NbRuRhCu (space group P4mm) by WC → density of states within about 0.2 eV of the Fermi level 0.432 states/eV per atom, mean Fermi velocity 4.034 10⁵ m/s
Hf2ZrC2N (space group I4mm) by WC → density of states within about 0.2 eV of the Fermi level 0.204 states/eV per atom
VGa2 (space group P6/mmm) by GGA-PBEsol → density of states within about 0.2 eV of the Fermi level 0.705 states/eV per atom, mean Fermi velocity 2.778 10⁵ m/s, elastic constant C11 152.3 GPa, elastic constant C12 165.7 GPa, elastic constant C13 80.17 GPa, elastic constant C33 284.9 GPa
MoC2 (space group P6/mmm), in the unit cell of MoB2 by r²SCAN → density of states within about 0.2 eV of the Fermi level 0.673 states/eV per atom, mean Fermi velocity 6.095 10⁵ m/s, Drude plasma energy (mean over directions) 10.38 eV, Drude plasma energy (in the basal plane) 10.70 eV, Drude plasma energy (along c) 9.712 eV, resistivity times mean free path, ρλ (mean over directions) 3.467 10⁻¹⁶ Ω m²
Cu by GGA-PBE → density of states within about 0.2 eV of the Fermi level 0.306 states/eV per atom, mean Fermi velocity 10.88 10⁵ m/s, shear modulus (Hill average) 49.86 GPa, Young's modulus (Hill average) 133.6 GPa, elastic constant C11 173.5 GPa, elastic constant C12 121.8 GPa; vs experiment: shear modulus = 48.3 GPa (fcc), Young's modulus = 120 GPa (hard drawn), C11 = 170 GPa (fcc, single crystal, 298 K), C12 = 123 GPa (fcc, single crystal, 298 K)
TiNbN2 (space group P-6m2), in the unit cell of TiMoN2 by GGA-PBEsol → density of states within about 0.2 eV of the Fermi level 0.571 states/eV per atom, mean Fermi velocity 2.614 10⁵ m/s, Drude plasma energy (mean over directions) 3.640 eV, Drude plasma energy (in the basal plane) 3.955 eV, Drude plasma energy (along c) 2.911 eV, resistivity times mean free path, ρλ (mean over directions) 11.73 10⁻¹⁶ Ω m²; vs experiment: Ti0.5Nb0.5N (alloy, Fm-3m): plasma energy = 8.67 eV (film, ellipsometry), plasma energy = 8.57 eV (film, ellipsometry)
LaZn (space group Pm-3m) by WC → density of states within about 0.2 eV of the Fermi level 0.957 states/eV per atom, mean Fermi velocity 4.637 10⁵ m/s
Ag (space group Fm-3m), +1.5% biaxial strain in the (001) plane by GGA-PBE → density of states within about 0.2 eV of the Fermi level 0.277 states/eV per atom, mean Fermi velocity 13.90 10⁵ m/s, Drude plasma energy (mean over directions) 8.941 eV, Drude plasma energy (in the basal plane) 8.946 eV, Drude plasma energy (along c) 8.931 eV, resistivity times mean free path, ρλ (mean over directions) 8.726 10⁻¹⁶ Ω m²; vs experiment: unstrained Ag (Fm-3m): plasma energy = 9.1 eV (300 K, infrared Drude fit), plasma energy = 9.2 eV (Drude fit with constant interband permittivity), plasma energy = 9.01 eV
TiTaC2 (space group P4/mmm) by DFT-LDA → density of states within about 0.2 eV of the Fermi level 0.297 states/eV per atom, mean Fermi velocity 6.905 10⁵ m/s, Drude plasma energy (mean over directions) 6.192 eV, Drude plasma energy (in the basal plane) 6.184 eV, Drude plasma energy (along c) 6.206 eV, resistivity times mean free path, ρλ (mean over directions) 9.402 10⁻¹⁶ Ω m²
CaPd2Si2 (space group I4/mmm), in the unit cell of CaNi2Si2 by AM05 → density of states within about 0.2 eV of the Fermi level 0.529 states/eV per atom
TiGeSi (space group Fdd2) by DFT-LDA → density of states within about 0.2 eV of the Fermi level 0.373 states/eV per atom
TiCuIrAl (space group F-43m) by GGA-PBEsol → density of states within about 0.2 eV of the Fermi level 0.836 states/eV per atom, mean Fermi velocity 2.727 10⁵ m/s, shear modulus (Hill average) 58.62 GPa, Young's modulus (Hill average) 159.9 GPa, elastic constant C11 225.2 GPa, elastic constant C12 180.2 GPa
L12 TiPd3 (space group Pm-3m), in the unit cell of TiZn3 by GGA-PBEsol (remark: doubtful) → density of states within about 0.2 eV of the Fermi level 0.320 states/eV per atom
1T-PdTe2 by GGA-PBE → density of states within about 0.2 eV of the Fermi level 0.478 states/eV per atom, mean Fermi velocity 6.663 10⁵ m/s, Drude plasma energy (mean over directions) 5.409 eV, Drude plasma energy (in the basal plane) 5.568 eV, Drude plasma energy (along c) 5.074 eV, resistivity times mean free path, ρλ (mean over directions) 13.67 10⁻¹⁶ Ω m²; vs experiment: plasma energy = 4.5 eV (roughly, in the basal plane, at a low temperature, from the optical conductivity's spectral weight, on a single crystal)
ordered Hf0.5Zr0.5C (space group P-6m2) by optB88-vdW → density of states within about 0.2 eV of the Fermi level 0.095 states/eV per atom
AuGa2 (space group Fm-3m), at 5 GPa by WC → density of states within about 0.2 eV of the Fermi level 0.285 states/eV per atom, mean Fermi velocity 11.46 10⁵ m/s
half-Heusler NbCoSb (space group F-43m) by DFT-LDA → density of states within about 0.2 eV of the Fermi level 1.487 states/eV per atom, mean Fermi velocity 2.142 10⁵ m/s
LaPt2B2C (space group I4/mmm) by GGA-PBE → density of states within about 0.2 eV of the Fermi level 0.361 states/eV per atom
NiCu (space group R-3m), in the unit cell of PtCu by DFT-LDA (remark: doubtful) → density of states within about 0.2 eV of the Fermi level 1.086 states/eV per atom, spin polarisation near the Fermi level -47.01 %
rock-salt TiN (space group Fm-3m) by DFT-LDA → density of states within about 0.2 eV of the Fermi level 0.393 states/eV per atom, mean Fermi velocity 7.457 10⁵ m/s, shear modulus (Hill average) 212.2 GPa, Young's modulus (Hill average) 522.0 GPa, elastic constant C11 694.0 GPa, elastic constant C12 135.7 GPa; vs experiment: shear modulus = 173 GPa (Brillouin scattering), Young's modulus = 440 GPa, C11 = 625 GPa (cubic), C12 = 165 GPa (cubic)
TaHfC2 (space group P4/mmm) by WC → density of states within about 0.2 eV of the Fermi level 0.268 states/eV per atom, mean Fermi velocity 7.974 10⁵ m/s
HfTiSi (space group F-43m) by DFT-LDA → density of states within about 0.2 eV of the Fermi level 1.889 states/eV per atom, mean Fermi velocity 1.999 10⁵ m/s, spin polarisation near the Fermi level 8.24 %, largest spin moment on one atom 0.546 μB
TaTi2C2N (space group P-3m1) by DFT-LDA → density of states within about 0.2 eV of the Fermi level 0.344 states/eV per atom
Ti2Mo (space group P-3m1), in the unit cell of W2Mo by GGA-PBEsol → density of states within about 0.2 eV of the Fermi level 1.344 states/eV per atom, mean Fermi velocity 2.742 10⁵ m/s, Drude plasma energy (mean over directions) 4.970 eV, Drude plasma energy (in the basal plane) 4.295 eV, Drude plasma energy (along c) 6.101 eV, resistivity times mean free path, ρλ (mean over directions) 7.470 10⁻¹⁶ Ω m²
InBNSb (space group R3m) by r²SCAN → density of states within about 0.2 eV of the Fermi level 0.120 states/eV per atom
Na (space group Im-3m), -1% biaxial strain in the (110) plane by rVV10 → density of states within about 0.2 eV of the Fermi level 0.441 states/eV per atom, mean Fermi velocity 10.93 10⁵ m/s, Drude plasma energy (mean over directions) 6.192 eV, resistivity times mean free path, ρλ (mean over directions) 13.51 10⁻¹⁶ Ω m²; vs experiment: unstrained Na (Im-3m): plasma energy = 5.91 eV (from optical plasma edge, core polarisation neglected)
TaVN (space group P3m1), in the unit cell of TaVC by rev-vdW-DF2 → density of states within about 0.2 eV of the Fermi level 0.490 states/eV per atom, mean Fermi velocity 4.583 10⁵ m/s
Rh by GGA-PBE → density of states within about 0.2 eV of the Fermi level 1.364 states/eV per atom, mean Fermi velocity 5.869 10⁵ m/s, shear modulus (Hill average) 153.4 GPa, Young's modulus (Hill average) 384.0 GPa, elastic constant C11 411.8 GPa, elastic constant C12 180.8 GPa; vs experiment: shear modulus = 153 GPa, Young's modulus = 379 GPa (fcc, 293 K), C11 = 412.6 GPa (single crystal, 300 K), C12 = 193.5 GPa (single crystal, 300 K)
rhombohedral Sb (space group R-3m), at 1.5 GPa by GGA-PBEsol (remark: doubtful) → density of states within about 0.2 eV of the Fermi level 0.103 states/eV per atom, Drude plasma energy (mean over directions) 2.885 eV, Drude plasma energy (in the basal plane) 3.225 eV
cubic ReO3 by GGA-PBEsol (remark: doubtful) → density of states within about 0.2 eV of the Fermi level 0.215 states/eV per atom
W2RuAl5 (space group P4/mmm) by r2SCAN+rVV10 → density of states within about 0.2 eV of the Fermi level 0.521 states/eV per atom
D022 NbAl3, uniaxial strain ε = -2% along [110] by GGA-PBE → density of states within about 0.2 eV of the Fermi level 0.133 states/eV per atom, energy relative to the unstrained cell 6.280 meV/atom, uniaxial stress, positive in tension -6.414 GPa